DFT results

Within HSE06, chalcopyrite AlCuSe2 is found to have a calculated smallest direct band-gap energy Eg,dir of 2.28 eV. Measurements on it find a band gap of 2.67 eV (295 K).
AgAcOSe (P4/nmm, #129) was studied in HSE06, where its calculated smallest direct band-gap energy Eg,dir equals 1.93 eV, its calculated band gap with SOC equals 1.78 eV, its calculated density equals 8.35 g/cm3 and its decomposition energy (negative if stable) equals -67 meV per atom.
Cu2SiSe3 (Cc) was studied in r2SCAN, where its calculated smallest direct band-gap energy Eg,dir equals 0.68 eV.
Within HSEsol, beta-CdP2 (P43212, #96) is found to have a calculated smallest direct band-gap energy Eg,dir of 2.25 eV, a calculated density of 4.25 g/cm3 and a decomposition energy (negative if stable) of -49 meV per atom. In the lab, it shows a band gap of 2.02 eV (single crystal, 293 K). In the lab, CdP2 (α, Pna21) shows a density of 4.18 g/cm³ (single crystal, X-ray).
LiGeSbTe3 (Cm, #8) was studied in HSE06, where its calculated smallest direct band-gap energy Eg,dir equals 0.40 eV and its calculated band gap with SOC equals 0.12 eV.
CuRb3Se2 (R-3c, #167) was studied in HSE06, where its calculated smallest direct band-gap energy Eg,dir equals 2.85 eV.
Cu2ZnSiSeS3 (P1) was studied in HSE06, where its calculated smallest direct band-gap energy Eg,dir equals 2.68 eV and its calculated band gap with SOC equals 2.67 eV.
Within HSE06, wolframite TaInO4 is found to have a calculated smallest direct band-gap energy Eg,dir of 5.53 eV, a calculated band gap with SOC of 5.33 eV, a calculated density of 8.25 g/cm3 and a decomposition energy (negative if stable) of -54 meV per atom.